First-principles data

We ran LDA on CsCd₄P₃ [#123] and found that its calculated minimum direct band gap is 0.305 eV. When MgHg4STe4 [I-4m2] (+0.75% biaxial strain in the (001) plane) is calculated with B3PW91, the calculated minimum direct band gap is 0.631 eV. We ran HSE06 on RbAuS [#63] and found that its calculated minimum direct band gap is 3.065 eV. When MgCa₂S₃ [#71] is calculated with DD-RSH-CAM, the calculated minimum direct band gap is 4.953 eV. When Pb₄Cd₂SnTe₇ [#160] is calculated with HSE06, the calculated minimum direct band gap is 0.924 eV. When BiGaO₃ [#8] ((001) biaxial strain, ε = +2%) is calculated with HSE06, the calculated minimum direct band gap is 4.423 eV, the E(ε) − E(0) is 5.699 meV per atom and the mean in-plane normal stress in the tension-positive convention is 3.557 GPa. We ran HISS+SOC on FrK₃Br₄ [#65] (fixed FrK₃Cl₄ cell) and found that its calculated minimum direct band gap is 5.791 eV. We ran r2SCAN+D3(BJ) on Cu2HgZrSe2Te2 [Fmm2] (+2% biaxial strain in the (100) plane, other dimensions held) and found that its calculated minimum direct band gap is 0.504 eV. When Hg3Mg2Se5 [R3m] is calculated with HSE06, the calculated minimum direct band gap is 0.614 eV. We ran r2SCAN+SOC on Li₂SrTiO₄ [#121] (fixed Li₂BaTiO₄ cell) and found that its calculated minimum direct band gap is 5.159 eV. Measurements on InS (Pnnm) find a smallest direct gap of 2.44 eV (single crystal, 300 K, optical measurements). We ran optB88-vdW on InS [#166] and found that its calculated minimum direct band gap is 0.526 eV. Experiment gives unstrained Sr2Sb2O2S3 (P21/c) a band gap of 2.44 eV (powder, diffuse reflectance). We ran DD-RSH-CAM on Sr2Sb2O2S3 [C2/m] (+2.4% biaxial strain in the (001) plane) and found that its calculated minimum direct band gap is 1.770 eV. We ran r2SCAN+D3(BJ) on NaH₂N [#113] ((001) biaxial strain, ε = -1.5%) and found that its calculated minimum direct band gap is 3.281 eV. We ran TM on trigonal AgC₂N₃ [#152] (shear strain of +4.5% between the [0001] and [112̄0] directions) and found that its calculated minimum direct band gap is 2.938 eV. When BaTeF₆ [#12] (fixed SrTeF₆ cell) is calculated with DD-RSH-CAM (remark: doubtful: a control may not isolate what it is meant to, or may not be quite as described), the calculated minimum direct band gap is 8.333 eV. We ran GLLB-SC on Sr₂AuSb [#225] and found that its calculated minimum direct band gap is 1.611 eV. We ran PBEsol on Ba₄Hf₃O₁₀ [#139] (4 GPa) and found that its calculated minimum direct band gap is 3.600 eV. We ran r²SCAN on Ga₅B₃P₈ [#160] and found that its calculated minimum direct band gap is 1.184 eV. When InB₂AlN₄ [#82] is calculated with HSE06, the calculated minimum direct band gap is 4.364 eV. When MgAg₂GeS₄ [#111] (fixed MgAg₂SnS₄ cell) is calculated with HSE06, the calculated minimum direct band gap is 1.824 eV. When RbScTe2 [P63/mmc] (+1.6% biaxial strain in the (0001) plane, other dimensions held) is calculated with HSE06, the calculated minimum direct band gap is 2.370 eV. We ran HSE06 on Mg₂ZnO₃ [#139] (-1.6% axial strain in the [001] direction) and found that its calculated minimum direct band gap is 5.270 eV. When AgHg₂BSe₂S₂ [#31] is calculated with r2SCANh, the calculated minimum direct band gap is 1.199 eV. We ran LDA on BiTeF [#156] (under uniaxial strain of +1.6% in the [112̄0] direction, other dimensions fixed) (remark: doubtful: it relaxed to a cell whose proportions differ from the given one's by over 8%) and found that its calculated minimum direct band gap is 1.117 eV. We ran HSE06 on Al₆N₅P [#157] ((0001) biaxial strain, ε = -1.2%) and found that its calculated minimum direct band gap is 4.494 eV. We ran PBEsol on AcZn₂VN₄ [#121] (-1% axial strain in the [001] direction) and found that its calculated minimum direct band gap is 1.390 eV. When InGa4P3As2 [R3m] (+1.5% uniaxial strain along [11-20]) is calculated with LDA, the calculated minimum direct band gap is 0.651 eV. Measurements on ZnAl2Se4 (I-4) find a band gap of 3.52 eV (at 13 K, by optical spectroscopy, on a single crystal). We ran HSE06 on ZnAl₂Se₄ [#111] (-0.75% axial strain in the [110] direction) and found that its calculated minimum direct band gap is 3.070 eV and its σ (uniaxial, tension positive) is -0.603 GPa. When InCu2PSe4 [I-42m] is calculated with HSE06, the calculated minimum direct band gap is 0.808 eV and the mh* (harmonic average over directions) is 1.374 m₀. We ran r²SCAN on Mg₂BeS₃ [#9] (shear strain of +3% between the [010] and [001] directions) and found that its calculated minimum direct band gap is 4.068 eV. When Mg₃ZnO₄ [#47] is calculated with LDA, the calculated minimum direct band gap is 3.737 eV. We ran r2SCAN+rVV10 on AgPN₂ [#122] and found that its calculated minimum direct band gap is 3.104 eV.